Crystal	Space group	Case	Functional	Remark	Result	experiment
bcc tin	-	-	MS2	-	volume per atom 25.7 Å³/atom	Sn (I41/amd): volume 27.05 Å³/atom (diffraction)
SnGeSiN4	Pm	neutral Sn vacancy (site 1 of 2), 28-atom cell, from the pure elements	optB88-vdW	doubtful: it includes the strain energy of another functional's geometry	defect formation enthalpy ΔH_f 6.67 eV	-
In2Hf2O7	C2/m, No. 12	(010) surface, t_film = 4.5 Å	HSE06@PBE	-	electron affinity (EA) 3.68 eV	-
magnesium metagermanate (MgGeO3)	C2/m, No. 12	-	GGA-PBEsol	-	volume per atom 10.9 Å³/atom	MgGeO3 (C2/c): volume 10.88 Å³/atom (293 K, diffraction)
Sb2SSeTe	R3m, No. 160	2D form, 1 monolayer	r2SCAN+D3(BJ)	-	cleaving energy 0.33 J/m²	-
3R-MoSSe	R3m	sheet, 1 layer	rev-vdW-DF2	doubtful	E_vac − E_VBM 5.48 eV	-
defect chalcopyrite CdAl2Te4	I-4, No. 82	zinc-for-aluminum substitution (site 2 of 2), site fraction 1/10	DFT-LDA	doubtful	net spin magnetisation per cell 0.000 Bohr magnetons; maximum atom-resolved spin moment 0.000 Bohr magnetons	-
CdCl2-type cobalt(II) chloride	-	-	WC	-	magnetization M 1.00 μ_B/atom	-
HfZr2N3	P-3m1, No. 164	-	GGA-PBEsol	-	cell parameter a 3.207 Å; length of lattice vector c 7.858 Å	-
wurtzite aluminum nitride	P6_3mc, No. 186	(10-10) surface, t_film = 10.8 Å	GGA-PBE	-	electron affinity (EA) 2.92 eV	AlN (wurtzite, P63mc): electron affinity 1.9 eV (298 K)
CaZn2Sb2	P-3m1	Sn substituting for Sb, 1 in 12	r²SCAN	-	N(E) within ~0.4 eV of E_F 0.110 states/eV per atom	-
W3MoSe8	P-6m2, No. 187	iron-for-tungsten substitution (site 2 of 2), site fraction 1/9	rev-vdW-DF2	-	calculated HOMO-LUMO energy gap ΔE_HL 0.000 eV	-
MnFe3Ni4	I4/mmm, No. 139	-	GGA-PBE	-	cell parameter a 5.084 Å; length of lattice vector c 7.109 Å	-
Bi4PO4Cl	C2/m, No. 12	(010) surface, t_film = 7.7 Å	vdW-DF-C09	doubtful: it includes the strain energy of another functional's geometry	surface formation energy 0.91 J/m²	-
CsKB6H6	F-43m	-	GGA-PBEsol	-	m_h* (harmonic average over directions) 3.399 m₀; Voigt–Reuss–Hill shear modulus 5.73 GPa; Young's modulus (Voigt–Reuss–Hill average) 15.25 GPa; maximum zone-centre vibrational frequency of the computational cell 2501 cm⁻¹; E_mix (ref. KB3H3 and CsB3H3, both Fm-3m) 8.304 meV atom⁻¹; ν (Hill average) 0.331	-
Ta2AsP	P-6m2	(11-20) surface, 8.4 Å film	GGA-PBE	-	N(E) within ~0.2 eV of E_F 0.461 states/eV per atom	-
rock-salt rubidium bromide	-	(110) surface, t_film = 7.3 Å	GGA-PBEsol	-	electron affinity (EA) 1.73 eV	-
wurtzite cuprous chloride	-	(10-10) surface, t_film = 12.9 Å	GGA-PBE	-	electron affinity (EA) 4.13 eV	-
TaCrC2	P-6m2, No. 187	(11-20) surface, t_film = 5.4 Å	GGA-PBE	doubtful	electron work function 4.07 eV	-
GaAlP2	R3m, No. 160	neutral aluminum antisite on the phosphorus site (next to 1 Al and 3 Ga), 28-site supercell, all Δμ = 0 relative to the elemental phases	GGA-PBE	-	defect formation enthalpy ΔH_f 3.45 eV	-
zinc(II) oxide (ZnO)	Imm2, No. 44	nitrogen-for-oxygen substitution, 25% N doping, -4.5% biaxial strain in the (110) plane	LDA (VWN)	doubtful	net spin magnetisation per cell 0.001 Bohr magnetons; maximum atom-resolved spin moment 0.000 Bohr magnetons	-
MoGeSi	Fdd2, No. 43	-	PET-MAD-S 1.6 (machine-learned potential)	-	lowest optical-branch frequency at the BZ center (negative for an imaginary mode) 144.4 cm⁻¹	-
Cd3ZnSe4	P3m1, No. 156	-	HSE06@PBE	-	calculated lowest direct band-gap energy E_dir 1.509 eV	-
WMoN2	Pmm2	(110) surface, 7.0 Å film	r²SCAN	-	N(E) within ~0.2 eV of E_F 0.545 states/eV per atom	-
CsKNaScF6	Pmmm, No. 47	-	DFT-LDA	doubtful: the cell and its end members may not have kept one structure	E_mix (ref. K2NaScF6 and Cs2NaScF6, both P4/mmm) 0.999 meV atom⁻¹	-
3C-silicon carbide	-	neutral silicon vacancy, 54-site supercell, μ_Si at the Si-rich limit	PET-OMat-S (machine-learned potential)	-	defect formation enthalpy ΔH_f 7.61 eV	-
rutile (titania)	-	-	GGA-PBE	-	volume per atom 10.7 Å³/atom	volume 10.39 Å³/atom (diffraction)
HfZrS3Te	P3m1	As substituting for S (site 3 of 3), 3.7% As	rev-vdW-DF2	-	N(E) within ~0.4 eV of E_F 0.168 states/eV per atom	-
Sb4SeSTe4	Pm	-	PBE+SOC	doubtful: it includes the strain energy of another functional's geometry	E_mix (ref. Sb2SeTe2 and Sb2STe2, both P21/m) 0.289 meV atom⁻¹	-
YSc2N3	P-3m1, No. 164	(10-10) surface, t_film = 8.5 Å	PW91	-	calculated electronic band gap 0.00 eV	-
vanadium(III) oxide chloride (VOCl)	Pmmn, No. 59	-	PBE+D3(BJ)	-	cell parameter a 3.324 Å; unit cell dimension b 3.742 Å; length of lattice vector c 7.788 Å; calculated density 3.510 g/cm³; average nearest-neighbour interatomic distance 2.079 Å; average interlayer spacing 7.788 Å	a = 3.78, b = 3.3, c = 7.91 Å (orthorhombic layered oxyhalide (FeOCl type), on the paper's own axes), density 3.44 g/cm³ (FeOCl type, 298 K, pycnometer)
HfS3	P21/m	sheet, 1 layer	GGA-PBEsol	-	E_vac − E_VBM 5.91 eV	-